{"formula": "hexagonal LiO", "case": "uniaxially strained by -0.5% along [11-20]", "xc": "WC", "energy relative to the unstrained cell [meV/atom]": 0.091, "uniaxial stress, positive in tension [GPa]": -0.701}
{"formula": "triclinic Mg2V2O7", "case": "-3% isotropic strain within the (010) plane", "xc": "DFT (PBEsol)", "lowest optical phonon at the zone centre (negative if imaginary) [cm⁻¹]": 72.84, "mean electronic relative permittivity": 4.131, "long-wavelength refractive index (mean over directions)": 2.032}
{"formula": "In4NPAs2", "sg": "R3m, rhombohedral", "xc": "hybrid DFT (HSE06)", "lowest optical phonon at the zone centre (negative if imaginary) [cm⁻¹]": 36.56}
{"formula": "Hf8Rh2AgAu", "sg": "I4/mmm, tetragonal", "case": "-1% isotropic strain within the (110) plane", "xc": "hybrid DFT (HSE06)", "density of states within about 0.4 eV of the Fermi level [states/eV per atom]": 0.444, "energy relative to the unstrained cell [meV/atom]": 2.962, "mean in-plane stress, positive in tension [GPa]": -2.287}
{"formula": "InGa2Al3As6", "sg": "P3m1, trigonal", "xc": "DFT (r2SCAN)", "energy of formation [eV per atom]": -0.5}
{"formula": "HfV2C", "sg": "Cmmm, orthorhombic", "xc": "MACE-MPA-0 (machine-learned potential)", "shear modulus (Hill average) [GPa]": 36.35, "Young's modulus (Hill average) [GPa]": 100.9, "Poisson's ratio (Hill average)": 0.388, "longitudinal speed of sound in a polycrystal [km/s]": 4.775, "transverse speed of sound in a polycrystal [km/s]": 2.041, "elastic Debye temperature [K]": 285.5}
{"formula": "H", "sg": "Pa-3, cubic", "case": "at a pressure of 3 GPa", "xc": "QSGW", "computed band gap [eV]": 14.6, "experiment": "H2 (solid, P63/mmc) at ambient pressure: optical gap 11.1 eV (solid hydrogen, absorption edge, approximate)"}
{"formula": "CdHg4S2Se3", "sg": "R3m, rhombohedral", "xc": "DFT (r2SCAN)", "energy of formation [eV per atom]": -0.3}
{"formula": "Ru5Ni", "sg": "P-6m2, hexagonal", "case": "uniaxially strained by +3.6% along [1-100]", "xc": "DFT (PBEsol)", "lowest optical phonon at the zone centre (negative if imaginary) [cm⁻¹]": 82.43}
{"formula": "ZrGeO4", "sg": "I41/amd", "case": "-0.5% biaxial strain in the (001) plane", "xc": "DFT (r2SCAN)", "volume [Å³ per atom]": 12, "experiment": "unstrained ZrGeO4 (I41/a): volume 10.41 Å³/atom (diffraction)"}
{"formula": "Sr2Fe2OS2Cl2", "sg": "I4/mmm, tetragonal", "xc": "DFT (PBEsol)", "volume [Å³ per atom]": 18}
{"formula": "Li3VSe2Te2", "sg": "Cmm2", "xc": "hybrid DFT (HSE06)", "volume [Å³ per atom]": 32}
{"formula": "Rb2LiIrCl6", "sg": "I4/m, tetragonal", "xc": "DFT (r2SCAN)", "remark": "doubtful", "volume [Å³ per atom]": 24}
{"formula": "ordered CGe0.6Si0.4", "sg": "R3m, rhombohedral", "xc": "hybrid DFT (HSE06)", "energy of formation [eV per atom]": 0.6}
{"formula": "YLu3Co4C4", "sg": "I-42m, tetragonal", "xc": "MACE-MPA-0 (machine-learned potential)", "energy of formation [eV per atom]": -0.4}
{"formula": "Ag2Au", "sg": "I4/mmm, tetragonal", "xc": "DFT (r2SCAN)", "volume [Å³ per atom]": 17}
{"formula": "MnIn", "sg": "P6/mmm, hexagonal", "xc": "HSE12", "density of states within about 0.2 eV of the Fermi level [states/eV per atom]": 0.360, "spin polarisation near the Fermi level [%]": -15.72, "largest spin moment on one atom [μB]": 4.390}
{"formula": "Li2SnGeAs2", "sg": "P1, triclinic", "xc": "HSE12", "computed band gap [eV]": 0.0}
{"formula": "NbMoRh2Al4", "sg": "P-4m2, tetragonal", "xc": "PET-OMat-S (machine-learned potential)", "remark": "without LO-TO splitting", "top optical phonon [cm⁻¹]": 375}
{"formula": "B2Al4AsSb5", "sg": "P3m1, trigonal", "case": "+6.75% shear deformation between [0001] and [1-100]", "xc": "vdW-DF3-opt1", "remark": "without LO-TO splitting", "top optical phonon [cm⁻¹]": 532}
{"formula": "Bi2Sn3As6", "sg": "R3m, rhombohedral", "xc": "DFT (r2SCAN)", "lattice constant a [Å]": 4.131, "lattice constant c [Å]": 56.83, "density [g/cm³]": 7.258, "mean distance to the nearest neighbour [Å]": 2.793}
{"formula": "Zr2GaN", "sg": "R3m, rhombohedral", "xc": "vdW-DF2", "density of states within about 0.2 eV of the Fermi level [states/eV per atom]": 0.441, "mean Fermi velocity [10⁵ m/s]": 3.963}
{"formula": "In3GaAs3Sb", "sg": "R3m, rhombohedral", "xc": "DFT (r2SCAN)", "lowest optical phonon at the zone centre (negative if imaginary) [cm⁻¹]": 35.45, "mean lattice thermal conductivity at 300 K [W/(m K)]": 18.61, "lattice thermal conductivity across the c axis at 300 K [W/(m K)]": 19.48, "lattice thermal conductivity along the c axis at 300 K [W/(m K)]": 16.87, "mean lattice thermal conductivity at 300 K with a single isotope of each element [W/(m K)]": 18.70}
{"formula": "SrGeS2", "sg": "R-3m, rhombohedral", "xc": "PET-OMat-S (machine-learned potential)", "shear modulus (Hill average) [GPa]": 33.77, "Young's modulus (Hill average) [GPa]": 84.03, "elastic constant C11 [GPa]": 93.76, "elastic constant C12 [GPa]": 27.90, "elastic constant C13 [GPa]": 39.60, "elastic constant C33 [GPa]": 91.91}
{"formula": "ReNCl4", "sg": "I4, tetragonal", "case": "at a pressure of 2 GPa", "xc": "r2SCAN+rVV10", "volume [Å³ per atom]": 21}
{"formula": "Zr4CN", "sg": "Cmmm", "case": "+2% biaxial strain in the (010) plane, other dimensions held", "xc": "hybrid DFT (HSE06)", "density of states within about 0.2 eV of the Fermi level [states/eV per atom]": 0.426, "energy relative to the unstrained cell [meV/atom]": 17.88, "mean in-plane stress, positive in tension [GPa]": 8.299}
{"formula": "TaNiSi4", "sg": "R-3m, rhombohedral", "xc": "DFT-LDA", "density of states within about 0.2 eV of the Fermi level [states/eV per atom]": 0.430}
{"formula": "ZnPtAs", "sg": "F-43m, cubic", "xc": "SCAN", "density of states within about 0.2 eV of the Fermi level [states/eV per atom]": 0.362, "mean Fermi velocity [10⁵ m/s]": 8.138}
{"formula": "ordered Sn0.25Si0.25Ge0.5", "sg": "Pm, monoclinic", "case": "uniaxially strained by -1% along [010]", "xc": "PET-OMAD-S (machine-learned potential)", "volume [Å³ per atom]": 25}
{"formula": "ordered In0.5Al0.5Cl3", "sg": "C2, monoclinic", "case": "-0.5% isotropic strain within the (001) plane", "xc": "PET-MAD-S 1.6+D3(BJ) (machine-learned potential)", "lowest optical phonon at the zone centre (negative if imaginary) [cm⁻¹]": 83.29}
{"formula": "Mg2ZnCu2O5", "sg": "Imm2", "case": "on the lattice of Mg2ZnCd2O5", "xc": "hybrid DFT (HSE06)", "largest spin moment on one atom [μB]": 0.792}
{"formula": "Sr5CaAg4Zn2", "sg": "C2/m", "xc": "r2SCAN+SOC", "density of states within about 0.4 eV of the Fermi level [states/eV per atom]": 0.730}